| crystal | space group | case | theory | remark | result | experimental value |
|---|---|---|---|---|---|---|
| SiSn | #156 | -0.5% (0001) biaxial strain | DFT-HSE06 | - | computed direct band gap 0.881 eV | - |
| Zn9Au4V | #12 | - | DFT-PBE | - | cell volume per atom 16.3 Å³ per atom | - |
| CaPd2Ge2 | I4/mmm | - | DFT-PBE | - | cell volume per atom 19.3 Å³ per atom | - |
| ZnMgTe2 | #156 | - | SevenNet-l3i5 (machine-learned potential) | - | cell volume per atom 32.2 Å³ per atom | - |
| Sn2SSe | - | 2D sheet | DFT-HSE06 | - | VBM depth below vacuum 4.40 eV | - |
| zirconium pentatelluride | - | 2D sheet | LAK | - | vacuum work function 4.27 eV | - |
| PtHfS4 | #10 | - | MACE-MPA-0+D3(BJ) (machine-learned potential) | - | cell volume per atom 19.9 Å³ per atom | - |
| cesium manganese chloride | #166 | uniaxial strain ε = -1.5% along [1-100] | PET-OMat-S (machine-learned potential) | not the ground state | energy relative to the unstrained structure 0.555 meV/atom; tension-positive uniaxial stress -0.413 GPa | - |
| AlScN2 | #187 | - | DFT-PBE | - | theoretical density 3.479 g/cm3; average nearest-neighbor distance 2.047 Å; cell length a 3.545 Å; unit cell dimension c 4.384 Å; average Sc-site bond length (3 nearest neighbors) 2.047 Å | - |
| AlInSb2 | R3m | - | SevenNet-0 (machine-learned potential) | - | total energy with respect to the P-4m2-ordered phase 3.356 meV/atom | - |
| arsenic telluride | - | 2D sheet, ε_biax = +1.6% in plane | LDA+SOC | - | VBM depth below vacuum 5.06 eV | - |
| CaSr | #123 | - | DFT-r2SCAN | - | cell volume per atom 49.8 Å³ per atom | - |
| AlIn7As8 | #25 | - | DFT-PBEsol | - | cell volume per atom 27.5 Å³ per atom | - |
| PdNdCd | #189 | - | DFT-r2SCAN | - | magnetic moment per atom 1.23 Bohr magnetons per atom | - |
| germanium selenide | - | 2D sheet, ε_biax = -3% in plane | DFT-HSE06 | - | computed E_g 1.02 eV | - |
| AlB2-type LuB2 | P6/mmm | -1.5% biaxial strain in the (0001) plane | DFT-r2SCAN | - | cell length a 3.188 Å; unit cell dimension c 3.723 Å; theoretical density 9.965 g/cm3; average nearest-neighbor distance 2.099 Å; d_min(B–first shell) 1.840 Å; distance from boron to the furthest atom in its first coordination sphere 1.840 Å | unstrained LuB2 (AlB2 type, P6/mmm): density 9.76 g/cm³ (calculated from lattice constants); unstrained LuB2 (hexagonal, P6/mmm): a = 3.246, c = 3.704 Å |
| TlCr2 | #139 | uniaxial strain ε = +1.5% along [001] | DFT-r2SCAN | without LO-TO splitting | highest-frequency Γ mode without LO–TO splitting 342 cm-1 | - |
| MnFe7 | #187 | - | MEAM (force field) | - | polycrystalline shear modulus in the Voigt-Reuss-Hill approximation 44.55 GPa; Young's modulus E in the Hill approximation 122.8 GPa; C11 230.5 GPa; C12 151.2 GPa; C13 121.4 GPa; C33 269.4 GPa | - |
| alpha-CsCl | Pm-3m | - | DFT-PBEsol | - | cell volume per atom 33.7 Å³ per atom | volume 35.04 Å³/atom (diffraction) |
| wurtzite indium nitride | #186 | - | DFT-PBEsol | - | cell volume per atom 15.5 Å³ per atom | volume 15.39 Å³/atom (diffraction) |
| Si4GeCSn2 | #8 | (001) in-plane biaxial strain of +1.5%, no out-of-plane cell relaxation | DFT-r2SCAN | - | average nearest-neighbor distance 2.225 Å; d_min(C–first shell) 1.943 Å; distance from carbon to the furthest atom in its first coordination sphere 1.980 Å | - |
| PdCoFe2 | #123 | -3% (001) biaxial strain | DFT-PBEsol | - | magnetic moment per atom 1.88 Bohr magnetons per atom | - |
| tetragonal tungsten disilicide | #139 | - | DFT-PBEsol | - | cell volume per atom 13.4 Å³ per atom | volume 13.48 Å³/atom (diffraction) |
| Cd4S3Se | P3m1 | - | Stillinger-Weber (force field) | - | K_0 59 GPa | - |
| Mo4ZrHfN6 | #149 | +0.5% (0001) biaxial strain | PET-OMAD-S (machine-learned potential) | - | energy relative to the unstrained structure 0.855 meV/atom; half-trace of the in-plane stress tensor (compression negative) 2.600 GPa | - |
| Zn5La | #191 | - | optB88-vdW | doubtful: it includes the strain energy of another functional's geometry | ΔH_f -0.31 eV/atom | formation enthalpy -188.4 kJ/mol (powder, 298 K, solution calorimetry in liquid tin) |
| GeSiN2O | #8 | uniaxial strain ε = -2% along [100] | DFT-PBE | - | energy relative to the unstrained structure 3.224 meV/atom; tension-positive uniaxial stress -3.593 GPa | - |
| RuCoNiSi6 | P3m1 | +3% biaxial strain in the (0001) plane, other dimensions held | DFT-PBEsol | - | average nearest-neighbor distance 2.359 Å; d_min(Co–first shell) 2.285 Å; distance from cobalt to the furthest atom in its first coordination sphere 2.400 Å | - |
| Ni3Co2Si10 | #166 | -0.8% (0001) biaxial strain | DFT-PBEsol | - | cell volume per atom 12.6 Å³ per atom | - |
| rutile TiO2 | P42/mnm | -3% biaxial strain in the (100) plane | optB86b-vdW | - | cell volume per atom 10.3 Å³ per atom | unstrained TiO2 (P42/mnm): volume 10.40 Å³/atom (diffraction) |
| NbTa2Ge3Si3 | #5 | uniaxial strain ε = +1.5% along [100] | PET-OMat-S (machine-learned potential) | - | cell volume per atom 15.7 Å³ per atom | - |
| cubic barium titanate | - | at p = 2 GPa | DFT (LDA) | - | conduction-band effective mass 0.54 m_0 | BaTiO3 (P4mm) at ambient pressure: electron mass 6.5 m_e |